Simulation summary

We ran MACE-MPA-0 (machine-learned potential) on WRuIrCo (Pmmm) (-1.5% uniaxial strain along [100]) (remark: without LO-TO splitting) and found that its top zone-centre optical mode is 208 1/cm. When cubic barium titanate (Pm$\bar{3}$m) (+0.8% biaxial strain in the (001) plane) is calculated with PBE, the average volume per atom is 13 Å3/atom. As measured, unstrained BaTiO3 (Pm-3m) has a volume of 12.86 Å³/atom (diffraction). We ran PBE on ordered In$_{0.5}$GaAl$_{0.5}$O$_3$ (R3) (-2.25% uniaxial strain along [1-100]) and found that its theoretical E$_g$ (direct) is 3.203 eV. We ran SevenNet-0 (machine-learned potential) on CrZrCN (R3m) (-1% biaxial strain in the (0001) plane) (remark: not the ground state) and found that its E(ε) − E(0) is 2.579 meV atom⁻¹ and its average of the two in-plane principal stresses (tension taken as positive) is -3.857 GPa. We ran PET-OMat-S (machine-learned potential) on a two-dimensional structure of WSSe (+2% biaxial strain in its plane) (remark: without LO-TO splitting) and found that its top zone-centre optical mode is 404 1/cm. When a two-dimensional structure of CuNiO$_4$ is calculated with rVV10+U, the net spin moment is 0.2 μB per atom. When CoNi$_3$Si$_8$ (Pm$\bar{3}$m) is calculated with PBE (remark: doubtful), the average DOS within approximately ±0.4 eV of the Fermi level is 0.188 states/eV per atom. When zinc-blende Sn$_{0.5}$Ge$_{0.5}$ is calculated with PBEsol, the average volume per atom is 29 Å3/atom.